Calculated properties

r²SCAN+U run on FeTi2O10P2 (No. 14) finished: mean free path at which the normalized cumulative κph reaches 0.5 at 300 K in r²SCAN+U BTE calculations = 14.1 nm, four-phonon contribution to the total scattering rate of heat-carrying phonons at 300 K (BTE, r2SCAN+U) = 8.8 %
r²SCAN+rVV10 run on YCo2B2 (I4/mmm) finished: crystal density = 6.51 g/cc, energy relative to competing phases = -46 meV atom⁻¹, E_coh = 5.92 eV/atom, electronic density of states at the Fermi level N(EF) = 0.30 per eV per atom
strained cells' levels (r²SCAN, without spin-orbit coupling) run on Sn2CdMgAs4 (No. 82) finished: electron deformation potential = 5.0 eV
r²SCAN+U run on V3PrBa2O11 (No. 14) finished: G-modulus = 26 GPa, E-modulus = 68 GPa
r²SCAN with independent particles and HSE06's gap, at 589 nm run on YSr2SbO6 (No. 14) finished: Δn at 589 nm (for hν < direct Eg) = 0.010, refractive index n at 589 nm (below the direct band gap) = 1.89
Boltzmann equation in r²SCAN+rVV10 run on actinium nitride (AcN) (No. 186), temperature: 300, grain: 2 finished: average κL at 300 K (BTE, r2SCAN) = 22.19 W m⁻¹ K⁻¹, lattice thermal conductivity along the least conductive direction at 300 K (BTE, r2SCAN) = 19.93 W m⁻¹ K⁻¹, κL anisotropy (max/min) at 300 K from the r²SCAN phonon BTE = 1.34, ⟨Γ/ω⟩ (phonon BTE, r2SCAN, 300 K) = 0.89 %, Wigner coherence term as a fraction of the total lattice thermal conductivity at 300 K (r2SCAN, Boltzmann transport) = 0.26 %, average lattice thermal conductivity at 300 K for a grain size of 2 nm (BTE, r2SCAN) = 1.39 W m⁻¹ K⁻¹
DFT-r2SCAN run on C15 V2Ta finished: G-modulus = 31 GPa, E-modulus = 89 GPa; vs expt.: shear modulus = 47.8 GPa (10 K, resonant ultrasound spectroscopy); V2Ta (alloy, Im-3m): Young's modulus = 143.8 GPa (295 K, resonant ultrasound spectroscopy)
DFT-r2SCAN run on PdMn3S6 (No. 148) finished: E_form = -0.73 eV/atom
DFT-r2SCAN run on Ca3PbSe4 (R-3m), temperature: 300 finished: κL along the highest-κ direction at 300 K (r2SCAN, BTE) = 2.48 W m⁻¹ K⁻¹, isotopically pure average lattice thermal conductivity at 300 K (r2SCAN, BTE) = 2.26 W m⁻¹ K⁻¹, 4ph scattering rate Γ_4ph normalised by the total rate for heat-carrying modes at 300 K (BTE with r2SCAN force constants) = 12.7 %, κ-weighted median phonon MFP (r2SCAN, BTE, 300 K) = 9.6 nm, lattice thermal conductivity along the a axis at 300 K from the Boltzmann transport equation with r2SCAN = 2.48 W m⁻¹ K⁻¹, b-axis lattice thermal conductivity at 300 K from the Boltzmann transport equation with r2SCAN = 2.48 W m⁻¹ K⁻¹
DFT-r2SCAN run on MoLaO4 (No. 88) finished: calculated VBM–CBM gap = 0.47 eV
DFT-PBEsol run on IrGe (No. 62) finished: square-wire resistivity ρ (w = 8 nm, T = 300 K, SOC included) = 30.2 uOhm cm
DFT-r2SCAN run on Mg2ZnO3 (Cmc21) finished: volume per atom = 11.8 Å3/atom